DFT results

Experiment gives Ag2 Ba1 Ge1 S4 (I-42m) a volume of 23.36 Å³/atom (diffraction).
Q: What does r²SCAN give for tetragonal Ag2 Ba1 Ge1 S4 (I-42m, tetragonal)?
A: The mean atomic volume is 23.7 Å^3/atom.

Experiment gives Mn7 O12 Si1 (I41/acd) a volume of 10.38 Å³/atom (diffraction).
Q: What does HSE give for tetragonal Mn7 O12 Si1 (P42/nmc, tetragonal)?
A: The mean atomic volume is 10.4 Å^3/atom.

Task: estimate the r²SCAN result for cubic Au1 Na3 O1 (Pm-3m, cubic).
Answer: total magnetic moment per atom 0.00 Bohr magnetons per atom

Q: What does PBE0 give for NaAuTl (Cmcm)?
A: The mean atomic volume is 23.5 Å^3/atom.

Q: What does r²SCAN give for ZrNiBe2 (P21/m) (no spin)?
A: The mean atomic volume is 12.4 Å^3/atom.

Task: estimate the r²SCAN+U result for Mn2F5 (Cmmm).
Answer: calculated E_gap 0.00 eV

Task: estimate the r²SCAN result for tetragonal Fe1 Ir2 Pt2 Zr1 (I4/mmm, tetragonal).
Answer: mean atomic volume 15.1 Å^3/atom

Task: estimate the r²SCAN+rVV10 result for rhombohedral F6 Li1 Ni1 Ru1 (R3, rhombohedral).
Answer: heat of formation -2.27 eV per atom

Task: estimate the r²SCAN result for monoclinic K4 O7 P2 (C2, monoclinic).
Answer: mean atomic volume 17.3 Å^3/atom

Task: estimate the vdW-DF3-opt2 result for trigonal Au1 Cs3 O3 Sn2 (P-3m1, trigonal).
Answer: mean atomic volume 28.8 Å^3/atom

Task: estimate the r²SCAN result for hexagonal Ba4 Cd3 O4 S3 (P63mc, hexagonal).
Answer: heat of formation -2.00 eV per atom

Q: What does r²SCAN give for orthorhombic Mn1 Pt1 Si1 (Pnma, orthorhombic) (no spin)?
A: The bulk elastic modulus is 242 GPa.